Compound; Symmetry; Functional; Atomic volume [Å³ per atom]; experiment
CuC2N3; Pnma; PBEsol; 13.5; -
cinnabar CdTe; No. 152; r2SCAN; 31.5; CdTe (F-43m): volume = 34.01 Å³/atom (diffraction)